Calculated properties

We ran PET-OMat-S+D3(BJ) (machine-learned potential) on SnSi₇C₈ (Cm) and found that its lowest zone-center optical phonon frequency (negative if imaginary) is 121.6 cm^-1. We ran DFT (PBEsol) on CsCl-type RuTi (at 10 GPa) and found that its volume per atom is 13.6 A^3/atom. Experimentally, RuTi (Pm-3m) at ambient pressure has a volume of 14.42 Å³/atom (diffraction). We ran PET-OMat-S (machine-learned potential) on Ti₃NbSi₄ (Pmmm) (ε_biax = +2.4% in the (001) plane, all other strains zero) and found that its elastic strain energy is 14.79 meV per atom and its ⟨σ∥⟩ (tension positive) is 6.069 GPa. We ran rigid-ion Morse (force field) on Zn₅MgO₆ (P-3m1) (-3% [11-20] uniaxial strain) and found that its volume per atom is 9.0 A^3/atom. We ran WC on D03 Fe₃Si and found that its magnetization M is 1.12 μB/atom. Measurements on Fe3Si (Fm-3m) find a saturation moment per atom of 1.15 μB (D0_3, polycrystal, 300 K, MPMS magnetometry). We ran DFT-LDA on Al₅GaP₆ (Cm) (biaxial ε∥ = +3%, (100) plane) and found that its CBM effective mass is 0.37 mₑ. We ran AM05 on Fe₂CdO₄ (I4₁/amd) (remark: doubtful: it includes the strain energy of another functional's geometry) and found that its enthalpy of formation is -1.08 eV/atom. As measured, Fe2CdO4 (Fd-3m) has a formation enthalpy of -1069.8 kJ/mol. We ran LAK on Sn (Ia-3) and found that its near-Fermi-level density of states (DOS, window half-width ≈ 0.2 eV) is 0.209 states/eV per atom. We ran DFT (PBEsol) on cubic AlLaO₃ (Pm-3m) (+1% [110] uniaxial strain) (remark: doubtful) and found that its hole effective mass (harmonic mean over directions) is 0.885 mₑ. When B2 FeCo is calculated with DFT (PBEsol), the near-Fermi-level density of states (DOS, window half-width ≈ 0.2 eV) is 0.726 states/eV per atom, the spin polarisation near the Fermi level is -60.65 % and the maximum site-projected spin moment is 2.725 μB. Experimentally, it has an ordered moment of 2.9 μB (for Fe, ordered alloy, neutron diffraction and magnetometer). When InGaAsSb (Pmm2) is calculated with PET-OMat-S (machine-learned potential) (remark: without LO-TO splitting), the highest Γ-point phonon frequency is 210 cm^-1. We ran DFT-LDA on Ga2TeS (Fmmm) and found that its volume per atom is 23.3 A^3/atom. We ran DFT (PBEsol) on AlGa₂N₃ (P6₃mc) (biaxial ε∥ = -1%, (10-10) plane) and found that its lattice constant c is 15.22 Å, its theoretical density is 5.285 g/cm3, its average nearest-neighbour interatomic distance is 1.909 Å, its shortest center-to-vertex distance in the Al coordination polyhedron is 1.886 Å, its first-shell Al bond distance (max.) is 1.908 Å and its strain along the (10-10) plane normal is 0.646 %. We ran DFT (PBEsol) on PbSiGe₂ (P-4m2) and found that its lattice constant a is 4.152 Å, its lattice constant c is 6.006 Å, its theoretical density is 6.104 g/cm3, its average nearest-neighbour interatomic distance is 2.512 Å, its shortest center-to-vertex distance in the Ge coordination polyhedron is 2.457 Å and its first-shell Ge bond distance (max.) is 2.676 Å. We ran DFT (PBE) on Nb₃Si (I-4) (biaxial ε∥ = -0.75%, (001) plane) and found that its near-Fermi-level density of states (DOS, window half-width ≈ 0.4 eV) is 0.815 states/eV per atom, its elastic strain energy is 2.030 meV per atom and its ⟨σ∥⟩ (tension positive) is -2.183 GPa. When KYS2 (R-3m) (-1.5% uniaxial strain along [1-100]) is calculated with DFT (PBEsol), the calculated min. direct gap is 2.877 eV. When PdCuCoSn (P3m1) is calculated with PET-OMat-S (machine-learned potential), the bulk elastic modulus is 99 GPa. When an atomically thin sheet of InSbSe₃ is calculated with DFT (PBE) (remark: doubtful), the ionization energy is 5.82 eV. We ran DFT (PBEsol) on HfTi3Si2Ge2 (Pm) and found that its near-Fermi-level density of states (DOS, window half-width ≈ 0.2 eV) is 0.298 states/eV per atom. When tetragonal TiSrO₃ (biaxial ε∥ = -2%, (001) plane) is calculated with DFT-LDA, the elastic strain energy is 10.83 meV per atom and the ⟨σ∥⟩ (tension positive) is -7.698 GPa. When MnCdAgF₆ (C2/c) is calculated with PBE+U, the maximum site-projected spin moment is 3.870 μB. We ran PET-OMAD-S (machine-learned potential) on GeSi₇ (R3) (ε_biax = -1.5% in the (0001) plane, all other strains zero) and found that its elastic strain energy is 4.892 meV per atom and its ⟨σ∥⟩ (tension positive) is -2.819 GPa. We ran SevenNet-0 (machine-learned potential) on NbNiSi (P42/mmc) and found that its total-energy difference E − E(ordered F-43m) is 172.5 meV per atom. When HfGeO4 (P-4m2) is calculated with MACE-MPA-0 (machine-learned potential), the elastic constant C11 is 271.8 GPa, the elastic constant C12 is 268.9 GPa, the elastic constant C13 is 64.11 GPa, the elastic constant C33 is 163.0 GPa and the elastic constant C44 is -302.2 GPa. We ran PET-MAD-S 1.6 (machine-learned potential) on GaInPSb (Pmm2) (biaxial ε∥ = +1.6%, (010) plane) and found that its lowest zone-center optical phonon frequency (negative if imaginary) is 65.28 cm^-1. We ran DFT-LDA on BiPbMnSr (I4/mmm) (remark: not the ground state) and found that its near-Fermi-level density of states (DOS, window half-width ≈ 0.2 eV) is 0.912 states/eV per atom, its spin polarisation near the Fermi level is -22.68 % and its maximum site-projected spin moment is 3.613 μB. When NiPt₂TiSi₄ (Pm) is calculated with MACE-MPA-0 (machine-learned potential), the bulk elastic modulus is 156 GPa. We ran MACE-MPA-0 (machine-learned potential) on Fe₄GeSi₃ (R3) and found that its GH is 117.2 GPa, its VRH Young's modulus is 286.6 GPa, its elastic constant C11 is 331.3 GPa, its elastic constant C12 is 103.0 GPa, its elastic constant C13 is 91.36 GPa and its elastic constant C33 is 318.9 GPa. When SnSi₄CGe₄ (R3m) (at 4 GPa) is calculated with DFT (PBEsol), the volume per atom is 19.4 A^3/atom. When NbAg (P4/nmm) is calculated with r2SCAN meta-GGA, the near-Fermi-level density of states (DOS, window half-width ≈ 0.2 eV) is 0.744 states/eV per atom. When SnSi₂Ge₃ (P3m1) is calculated with DFT (PBEsol), the enthalpy of formation is 0.08 eV/atom. We ran MACE-MPA-0 (machine-learned potential) on SnIn₂CdO₆ (P-6m2) and found that its bulk elastic modulus is 93 GPa.